Simulation summary

LaAlTa2O8 in Imm2
functional: HSE06
volume: 13.1 Å³/atom

VO₂ in #225
functional: PBEsol
volume: 8.6 Å³/atom
experiment: VO2 (P21/c): volume = 9.79 Å³/atom (diffraction)

AgAuSn8 in C222, -1% biaxial strain in the (100) plane
functional: r²SCAN+SOC
volume: 25.3 Å³/atom

Na₂In₂S₃Te in #5
functional: PBEsol
volume: 28.4 Å³/atom

Ti₄NbCu₃ in #123
functional: r2SCAN
remark: doubtful
volume: 15.2 Å³/atom

Ti2MoTe6 in C2/m
functional: r²SCAN+rVV10
volume: 26.9 Å³/atom

Na₂SnTeO₆ in #146, -2% uniaxial strain along [0001]
functional: PBEsol
volume: 13.0 Å³/atom
experiment: unstrained Na2SnTeO6 (P21/c): volume = 11.35 Å³/atom (diffraction)

ZrTe in P-6m2, +2.4% biaxial strain in the (10-10) plane
functional: PBEsol
volume: 23.9 Å³/atom
experiment: unstrained ZrTe (P-6m2): volume = 23.68 Å³/atom (diffraction)

Mn₃PdC in #221
functional: N12
remark: not the ground state
volume: 11.4 Å³/atom

BaLaAl₂O₆ in #225
functional: SevenNet-l3i5 (machine-learned potential)
volume: 11.7 Å³/atom

15R-SiC, -0.8% biaxial strain in the (11-20) plane
functional: r²SCAN+D3(BJ)
volume: 10.1 Å³/atom
experiment: unstrained SiC (P3m1): volume = 10.34 Å³/atom (diffraction)

Ga3BP4 in R3m, +2% uniaxial strain along [0001]
functional: PBEsol
volume: 18.1 Å³/atom

Ag2CuIn in I4/mmm
functional: r²SCAN+rVV10
volume: 16.6 Å³/atom

MoAl₄ in #166
functional: r2SCAN
volume: 15.8 Å³/atom

CuPt-ordered GaP₀.₅As₀.₅ in #160, -0.5% biaxial strain in the (0001) plane
functional: MACE-MPA-0 (machine-learned potential)
volume: 22.0 Å³/atom

TaRh₂Al in #139
functional: r2SCAN
volume: 14.7 Å³/atom